1. Y3MnRh8 (#160): DFT (r2SCAN) volume 17 Å³/atom
2. Zr5FeRu4 (P4/mmm): DFT (r2SCAN) volume 17 Å³/atom
3. Rb3GdSb2O6 (P-3m1): DFT (r2SCAN) volume 21 Å³/atom
4. Sc2Co (#12): DFT (r2SCAN) volume 19 Å³/atom [lab value: Sc2Co (I4/mcm): volume = 19.04 Å³/atom (diffraction)]
5. Zr2Zn3Sn (Fmmm): DFT (r2SCAN) volume 18 Å³/atom
6. Ti4GeSiN2 (#187): DFT (r2SCAN) volume 12 Å³/atom
7. FrP2IO8 (#12): DFT (r2SCAN) volume 17 Å³/atom
8. NaNpVCl6 (#163): r2SCAN+U volume 27 Å³/atom
9. TmPd2In (#225): DFT (r2SCAN) volume 19 Å³/atom
10. CuGa2Te4 (#121): r2SCAN+rVV10 volume 29 Å³/atom
11. CsTlNbCl6 (#15): r2SCAN+rVV10 volume 33 Å³/atom
12. Zr2Ti3Cu2 (#160): DFT (r2SCAN) volume 17 Å³/atom
13. Ca3PBr3 (#214): r2SCAN+rVV10 volume 29 Å³/atom
14. La6Mg3N (#166): DFT (r2SCAN) volume 30 Å³/atom
15. SrCaTe2 (P4/mmm): r2SCAN+rVV10 volume 35 Å³/atom
16. Sr2Mg6AgZn (#166): DFT (r2SCAN) volume 28 Å³/atom
17. Li3MnPu2S6 (C2/m): DFT (r2SCAN) volume 20 Å³/atom
18. ZrRh4Sn6 (#121): DFT (r2SCAN) volume 21 Å³/atom
19. CaPd6In5 (#65): DFT (r2SCAN) volume 18 Å³/atom
20. Hf5Co2Pt (#140): DFT (r2SCAN) volume 18 Å³/atom
21. CeCo3B2 (P6/mmm): DFT (r2SCAN) volume 11 Å³/atom [lab value: volume = 11.23 Å³/atom (diffraction)]
22. CaNiGeSi (#63): DFT (r2SCAN) volume 17 Å³/atom
23. Ta2RhPt6 (#12): DFT (r2SCAN) volume 15 Å³/atom
24. CuMg7O8 (#123): DFT (r2SCAN) volume 9 Å³/atom
25. Sr2Cr2O7 (#2): r2SCAN+U volume 14 Å³/atom
26. Ti2CuBi3 (#115): DFT (r2SCAN) volume 22 Å³/atom
27. Co6Si2B (#189): DFT (r2SCAN) volume 10 Å³/atom
28. VWFe (P4/nmm): DFT (r2SCAN) volume 14 Å³/atom
29. Ca5Sn2N6 (C2/m): DFT (r2SCAN) volume 17 Å³/atom
30. Sr2Rh5Bi4 (#69): DFT (r2SCAN) volume 24 Å³/atom
31. Y2NbPd9 (#123): DFT (r2SCAN) volume 16 Å³/atom
32. Cu3Si (#63): DFT (r2SCAN) volume 12 Å³/atom